DFT results

CsFeF6 (#166) / r2SCAN+rVV10 / formation energy: -2.43 eV/atom
InNbCu4 (#216) / DFT-HSE06 / magnetic moment: 0.33 μB/atom
AgAlTe2 (I-42d) / PET-MAD-S 1.6+D3(BJ) (machine-learned potential) / volume: 30.1 Å³/atom [measured: volume 29.31 Å³/atom (diffraction)]
Ga5AlSb6 (P31m) / DFT-HSE06 / calculated smallest direct gap: 0.756 eV / hole mass (harmonic mean over directions): 0.120 m_e
InGaBP3 (#44), in the InGaBAs3 lattice / HSEsol / calculated smallest direct gap: 1.091 eV
Rb2LuScS4 (#164) / DFT-r2SCAN / static dielectric constant: 12.2
Bi5SbWO12 (#1) / MACE-MPA-0 (machine-learned potential) / bulk modulus: 67 GPa
Sr2Ir2GaSn (#99) / vdW-DF3-opt1 / volume: 23.9 Å³/atom